Calculated properties

DFT-HSE06 gives K2Ga4O7 (space group P-31m, #162) a computed least direct gap of 4.96 eV and a computed band gap with spin-orbit coupling of 4.92 eV.
DFT-HSE06 predicts that calcium titanate-type MgAl2O4 has a computed least direct gap of 7.13 eV.
DFT-HSE06 gives GaVO4 (space group I-4, #82) a computed least direct gap of 5.27 eV and a computed band gap with spin-orbit coupling of 5.01 eV.
DFT-HSE06 predicts that Ca2InAsN4 (space group P2_1, #4) has a computed least direct gap of 2.74 eV and a density of 4.72 g/cm³.
DFT-HSE06 gives Ca2Ge3O8 (space group C2/m) a computed least direct gap of 5.45 eV.
DFT-HSE06 predicts that Sn4GeTe4Se (space group R3m, #160) has a computed least direct gap of 0.45 eV and a computed band gap with spin-orbit coupling of 0.18 eV.
DFT-HSE06 predicts that CsCuO (space group Cmcm, #63) has a computed least direct gap of 2.26 eV and a computed band gap with spin-orbit coupling of 2.25 eV.
DFT-HSE06 predicts that Tl2GeF6 (space group P-3m1, #164) has a computed least direct gap of 6.05 eV and a computed band gap with spin-orbit coupling of 5.80 eV.
DFT-HSE06 predicts that LaBiOS2 (space group P4/nmm) has a computed least direct gap of 1.24 eV. In experiments on it, the band gap is 1.0 eV (tetragonal layered, CeOBiS2 type, powder, diffuse reflectance).
DFT-HSE06 gives Zr3Pt3Sb4 (space group I-43d, #220) a computed least direct gap of 1.39 eV and a computed band gap with spin-orbit coupling of 1.03 eV.
DFT-HSE06 predicts that BeAl2O4 (space group Pnma, #62) has a computed least direct gap of 8.33 eV. As measured, it has a band gap of 9.0 eV (chrysoberyl, single crystal).
DFT-HSE06 predicts that Sc5C2Cl9 (space group P-1) has a computed least direct gap of 2.32 eV.
DFT-HSE06 predicts that perovskite NdGaO3 (remark: 4f levels left out) has a computed least direct gap of 5.68 eV and a computed band gap with spin-orbit coupling of 5.59 eV. Experimentally, it has a smallest direct gap of 6.29 eV (generalized ellipsometry) and a band gap of 3.8 eV (single crystal).
DFT-HSE06 predicts that Cd2ZnTe3 (space group Cc, #9) has a computed least direct gap of 1.76 eV and a computed band gap with spin-orbit coupling of 1.47 eV.
DFT-HSE06 predicts that Ag2CdSiTe2Se2 (space group C2, #5) has a computed least direct gap of 1.27 eV and a computed band gap with spin-orbit coupling of 1.10 eV.
HSEsol gives CsGaP (space group Immm) a computed least direct gap of 1.13 eV, a computed band gap with spin-orbit coupling of 0.27 eV and a density of 4.05 g/cm³.
DFT-HSE06 predicts that BiSbSeBr (space group R-3m, #166) has a computed least direct gap of 0.53 eV and a computed band gap with spin-orbit coupling of 0.00 eV.
DFT-HSE06 predicts that Ga4TeSe3 (space group Cm, #8) has a computed least direct gap of 1.76 eV and a computed band gap with spin-orbit coupling of 1.70 eV.
DFT-HSE06 predicts that AgBiW2O8 (space group C2/m, #12) has a computed least direct gap of 3.99 eV.
DFT-HSE06 predicts that SnGeO4 (space group Cmmm, #65) has a computed least direct gap of 3.05 eV.
DFT-HSE06 gives Al2BiP (space group I-42d, #122) a computed least direct gap of 1.45 eV.
DFT-r2SCAN predicts that Rb2Pb2Se3 (space group C2/c, #15) has a computed least direct gap of 1.46 eV.
DFT-HSE06 predicts that Bi4Se3S3 (space group Pmc2_1, #26) has a computed least direct gap of 1.70 eV.
HSE06+D3 gives TiSeCl (space group P2_1/m, #11) a computed least direct gap of 1.29 eV, a density of 4.15 g/cm³ and an energy above competing phases of 52 meV/atom.